Simulation summary

compound; space group; case; method; cell volume per atom [Å³ per atom]; observed
monoclinic GeSi2N4; P2_1/m; +0.8% biaxial strain in the (001) plane; DFT (PBE); 11.4; -
AlB4N3As2; Cm; at 2 GPa; rev-vdW-DF2; 12.5; -
monoclinic Ti3ZrN4; C2/m; -; PET-MAD-S 1.6 (machine-learned potential); 10.2; -
rhombohedral PbBi2SnO6; R3; +1% biaxial strain in the (10-10) plane; DFT-LDA; 15.2; -
tetragonal PbGe; I-4m2; -; DFT (PBEsol); 24.9; -
β-cobalt; -; -; DFT-LDA; 10.1; volume 11.17 Å³/atom (diffraction)
Ag2PdSn; Pm; -0.5% biaxial strain in the (100) plane; DFT (PBEsol); 17.3; -
orthorhombic Ti3Hf2Zr3Si8; Pmm2; -; DFT (PBE); 16.9; -
orthorhombic Nb3MoRu4; Pmmm; at 20 GPa; r2SCAN meta-GGA; 14.5; -
orthorhombic B2AsSb; Pmm2; -; r2SCAN meta-GGA; 15.8; -
triclinic Ba3B6Ge2O16; P-1; -2% biaxial strain in the (001) plane; DFT (PBEsol); 11.5; unstrained Ba3B6Ge2O16 (P-1): volume 11.74 Å³/atom (293 K, diffraction)
monoclinic BaSnS2; P2_1/c; +3% biaxial strain in the (010) plane; DFT-LDA; 28.2; unstrained BaSnS2 (P21/c): volume 28.57 Å³/atom (diffraction)